Calculated properties

Task: estimate the PET-OMAD-S (machine-learned potential) result for In2Al5P3As4 (R3m).
Answer: G_H 34.36 GPa, VRH Young's modulus 88.33 GPa, elastic tensor component C11 121.8 GPa, elastic tensor component C12 46.20 GPa, elastic tensor component C13 37.46 GPa and elastic tensor component C33 131.1 GPa

Task: estimate the PBEsol result for Ba3SrHf2Se4S4 (P1) (remark: doubtful).
Answer: direction-averaged hole mass m_h (harmonic mean) 1.094 m_0

Task: estimate the r2SCAN result for BaSe3 (P-421m) (+3.6% uniaxial strain along [100]).
Answer: cell length c 4.260 angstrom, mass density 5.299 g/cc, average distance from each atom to its closest neighbor 2.627 angstrom, shortest Se–X distance (X in the first shell) 2.383 angstrom, longest Se–neighbour distance in the first coordination sphere 2.383 angstrom and average Poisson strain -1.165 %
When unstrained BaSe3 (BaS3 type, P-421m) is measured, the density is 5.52 g/cm³ (X-ray powder diffraction). When unstrained BaSe3 (P-421m) is measured, a = 7.28, c = 4.25 Å (powder, Guinier X-ray diffraction).

Task: estimate the r2SCAN result for CdTi2Mo (P4/mmm).
Answer: calculated E_g 0.00 eV

Q: What does r2SCAN+D3(BJ) give for Bi2Sb2S2TeSe3 (Cm, no. 8) (remark: doubtful: the gap is so narrow that the bands may be inverted)?
A: The CBM effective mass is 0.44 m_0.

Task: estimate the PBEsol result for Cs2Cu2Cl2IBr (Amm2, no. 38).
Answer: ε(0) 7.0

Task: estimate the rVV10 result for Hf2TaSe4Te2 (P3m1, no. 156).
Answer: elastic tensor component C33 45.48 GPa, elastic tensor component C44 12.57 GPa and ν (Hill average) 0.242

Task: estimate the PET-OMat-S (machine-learned potential) result for RbAlAsH (P3m1, no. 156).
Answer: elastic tensor component C44 18.63 GPa, ν (Hill average) 0.240, longitudinal wave speed c_L in a polycrystal 4.211 km/s, transverse elastic wave velocity in the polycrystal 2.463 km/s and Debye temperature derived from elastic moduli 283.0 K